Calculations on a sheet of CaZnCl4 (+0.75% biaxial strain in its plane) with revPBE+D3 yield a CBM depth below vacuum of 3.70 eV.
With WC, we obtain for GePSe3 (#12) a calculated minimum direct band gap of 0.872 eV.
With DFT-PBE, we obtain for InBi2FeO6 (#146) an electron effective mass of 2.11 m₀.
Calculations on cubic strontium titanium oxide (at 1.5 GPa) with TASK (remark: doubtful) yield an orientationally averaged effective hole mass (harmonic average) of 1.179 m₀.
Calculations on W3MoO12 (P4) with HSE06@PBE yield a calculated bandgap energy of 2.35 eV.
With DFT (LDA), we obtain for ordered Cs0.5Rb0.5AgF3 (#123) (P4/mmm order with 67% unlike pairs) a density of electronic states g(E) within roughly 0.4 eV on either side of the Fermi level of 0.255 states/eV per atom.
With HSE06@PBE, we obtain for GaBP2 (#160) a calculated minimum direct band gap of 2.086 eV.
Calculations on Rb2VW3O12 (#8) with DFT-r2SCAN yield a magnetization M of 0.06 Bohr magnetons per atom.
With PBE+D3(BJ), we obtain for W2SeTe3 (P3m1) a formation energy per atom of -0.17 eV atom⁻¹.
Calculations on V2NbN3 (P-6) (+0.75% biaxial strain in the (0001) plane) with DFT-r2SCAN yield a strain energy per atom of 2.273 meV per atom and a mean biaxial stress (tension positive) of 5.086 GPa.
With SevenNet-0 (machine-learned potential), we obtain for Ni (nickel) (#227) (at 4.5 GPa) an enthalpy relative to hcp of 227.1 meV per atom.
With MACE-MPA-0 (machine-learned potential), we obtain for Ca2ScTaO6 (Amm2) (remark: without LO-TO splitting) an ω_max(Γ) of 807 cm-1.
Experiment gives unstrained PbSnO3 (Fd-3m) a band gap of 2.8 eV (powder, UV-vis diffuse reflectance). With WC, we obtain for cubic perovskite PbSnO3 (Pm-3m) (on the lattice of CaSnO3) a calculated bandgap energy of 1.87 eV.
Calculations on Ga2AlSb3 (#12) with DFT-PBEsol yield an atomic volume of 22.6 Å3/atom.
With WC, we obtain for Au4InBi (#146) a formation energy per atom of -0.04 eV atom⁻¹.
With rev-vdW-DF2, we obtain for B2 ScAl a density of electronic states g(E) within roughly 0.2 eV on either side of the Fermi level of 0.414 states/eV per atom, a Hill shear modulus of 39.38 GPa, a modulus of elasticity (Hill average) of 100.8 GPa, a C11 of 90.09 GPa, a C12 of 69.77 GPa and a C44 of 88.38 GPa.
Calculations on LaPrV2O6 (P4/mmm) with CHGNet 0.3.0 (machine-learned potential) yield a lowest zone-centre optic mode frequency (negative when imaginary) of -127.3 cm-1.
In the lab, AgCuS (Pmc21) at ambient pressure shows a volume of 17.58 Å³/atom (13 K, diffraction). Calculations on AgCuS (P4/nmm) (at 8 GPa) with SevenNet-0 (machine-learned potential) yield an atomic volume of 15.1 Å3/atom.
With DFT-PBE, we obtain for L12 Au3Ni (at 6 GPa) (remark: without LO-TO splitting) an ω_max(Γ) of 178 cm-1.
Calculations on ordered KCd0.5Zn0.5P (#187) with DFT-r2SCAN yield an atomic volume of 26.1 Å3/atom.
Calculations on CoAg (P-6m2) with MACE-MPA-0 (machine-learned potential) yield a lowest zone-centre optic mode frequency (negative when imaginary) of 82.48 cm-1.
Calculations on HfFeAl (#38) with DFT-PBE yield a largest atomic spin magnetic moment of 1.780 μ_B.
Calculations on Ge2SeCTe5 (#156) with MACE-MPA-0 (machine-learned potential) (remark: doubtful: it includes the strain energy of another functional's geometry) yield a formation energy per atom of 0.45 eV atom⁻¹.
Measurements on unstrained GeO2 (P42/mnm) find a static permittivity of 14.5 (single crystal, in the basal plane, infrared reflectance). With DFT-PBEsol, we obtain for rutile germanium oxide (#136) (-1.2% uniaxial strain along [001]) a static εr of 14.0.